Computed values

1. CsLaO₁₂P₄ (P2₁, monoclinic): LDA formation energy -2.78 eV/atom
2. rhombohedral elemental antimony (R-3m, rhombohedral): revPBE+D3 isotropic shear modulus 35.9 GPa, isotropic Young's modulus 87.2 GPa, isotropic Poisson's ratio 0.215, elastic constant C11 113 GPa, elastic constant C12 24.6 GPa, elastic constant C13 32.8 GPa; vs experimental value: shear modulus = 21 GPa (polycrystal), Young's modulus = 78 GPa (293 K), Poisson's ratio = 0.33 (rhombohedral, polycrystal, derived from measured elastic moduli), C11 = 99.4 GPa (295 K, quoted from Pace et al.), C12 = 31.4 GPa (trigonal, single crystal, 298 K), C13 = 26.15 GPa (trigonal, single crystal)
3. corundum-type Co₄Nb₂O₉: r2SCAN+U lattice constant a 5.183 Å, lattice constant c 14.096 Å; vs experimental value: a = 5.169, c = 14.127 Å (powder, 295 K, X-ray diffraction)
4. B₈Ce₁₅N₂₅ (R-3c, rhombohedral): LDA formation energy -1.66 eV/atom
5. BiO₉SmW₂ (Pnma, orthorhombic): PBE0 (remark: 4f levels left out) calculated band gap 5.12 eV
6. orthorhombic calcium dichloride (Pnnm, orthorhombic): revPBE formation energy -2.37 eV/atom; vs experimental value: formation enthalpy = -796 kJ/mol, or -2.75 eV/atom (deformed rutile, 298 K)
7. dolomite calcium magnesium dicarbonate (R-3, rhombohedral): vdW-DF2 elastic constant C33 111 GPa, elastic constant C44 39.7 GPa, elastic constant C66 65.6 GPa; vs experimental value: C33 = 113 GPa (dolomite, 298 K), C44 = 39.8 GPa (ultrasonic)
8. holmium ferrite (HoFeO₃) (Pnma, orthorhombic): HSEsol (remark: 4f moments left out) spin moment of Fe 3.94 μB; vs experimental value: ordered moment = 4.6 μB (for Fe, 43 K)
9. plumbous fluoride (PbF₂) (Fm-3m, cubic): HSE06+D3 electronic permittivity 3.05; vs experimental value: electronic permittivity = 2.9 (fluorite, approximate value)
10. Cr3Si-type triniobium aluminide: r²SCAN Debye temperature 261 K; vs experimental value: Debye temperature = 283 K (A15)
11. NaSc(SeO3)2 (Pnma): HSEsol calculated least direct gap 5.42 eV; vs experimental value: optical gap = 5.5 eV (298 K, UV-vis diffuse reflectance)
12. hexagonal lanthanum tribromide (P6₃/m, hexagonal), using the r2SCAN-rVV10 relaxed structure: HISS calculated least direct gap 5.10 eV; vs experimental value: optical gap = 5.4 eV (10 K, synchrotron luminescence excitation spectra)
13. paraelectric antimony sulphoiodide: r2SCAN+D3 formation energy -0.38 eV/atom; vs experimental value: SbSI (phase not stated): formation enthalpy = -25.4 kcal/mol, or -0.367 eV/atom (vapour pressure measurement)
14. gadolinium ferroborate (GdFe₃(BO₃)₄) (R32, rhombohedral): BLYP formation energy -2.21 eV/atom
15. demicheleite-(Br) (bismuth thiobromide): LDA calculated least direct gap 1.84 eV; vs experimental value: BiSBr (Pnma): smallest direct gap = 2.03 eV (film, photothermal deflection spectroscopy)
16. orthorhombic IrV: B3LYP (remark: in its own antiferromagnetic order) net magnetic moment 0.00 μB/atom
17. B2 TiNi (Pm-3m): HSE06+D3 volume 13.1 Å³/atom; vs experimental value: TiNi (P21/m): volume = 13.64 Å³/atom (diffraction)
18. lithium manganese(II) phosphate (LiMnPO₄) (Pnma, orthorhombic): LDA calculated band gap 1.85 eV
19. distorted-rutile niobium(IV) oxide (I4₁/a, tetragonal): PBE+D3 (remark: of the electrons alone, at long wavelengths) refractive index 3.62, birefringence 0.294
20. Ca3ZrSi2O9 (P21/c): LDA electronic permittivity 3.39
21. defect chalcopyrite mercury indium selenide: r2SCAN+D3 formation energy -0.59 eV/atom
22. orthorhombic diantimony triselenide (Pnma, orthorhombic): revPBE+D3 volume 25.4 Å³/atom; vs experimental value: volume = 27.09 Å³/atom (diffraction)
23. AgAuTe4 (P2/c): BEEF-vdW formation energy -0.06 eV/atom
24. thallous telluride (Tl₂Te) (C2/c, monoclinic): GGA-PBE formation energy -0.30 eV/atom; vs experimental value: formation enthalpy = -92 kJ/mol (298 K)
25. Cs₂PdSe₈ (I4₁/acd, tetragonal): optB88-vdW calculated band gap 1.04 eV
26. niobium(V) bromide (NbBr₅) (P-1, triclinic): optB88-vdW lattice constant a 6.507 Å, lattice constant b 7.093 Å, lattice constant c 9.658 Å, cell angle α 108.88 degrees, cell angle β 90.85 degrees, cell angle γ 116.23 degrees
27. La3LuSe6 (Pnnm): r2SCAN+rVV10 cohesive energy 5.66 eV per atom
28. Cd4P2I3 (Pbca): r2SCANh lattice constant a 12.698 Å, lattice constant b 13.024 Å, lattice constant c 12.787 Å; vs experimental value: a = 12.654, b = 12.89, c = 12.725 Å (diffraction, on the paper's own axes)
29. alunite (Al₃H₆KO₁₄S₂): optB88-vdW longitudinal speed of sound 7.02 km/s, transverse speed of sound 4.37 km/s, Debye temperature 668 K
30. monticellite (CaMgSiO4) (Pnma): r2SCAN+rVV10 isotropic shear modulus 59.6 GPa, isotropic Young's modulus 152 GPa, isotropic Poisson's ratio 0.277, elastic constant C11 158 GPa, elastic constant C12 84.0 GPa, elastic constant C13 63.8 GPa; vs experimental value: shear modulus = 55.2 GPa (monticellite (olivine), single crystal, 298 K, isotropic average)
31. B2 OsTi: GGA-PBEsol volume 14.3 Å³/atom; vs experimental value: volume = 14.47 Å³/atom (diffraction)
32. CsCl-type caesium bromide: B3LYP bulk modulus 12 GPa; vs experimental value: bulk modulus = 15.9 GPa (single crystal, 260 K, from single-crystal elastic constants)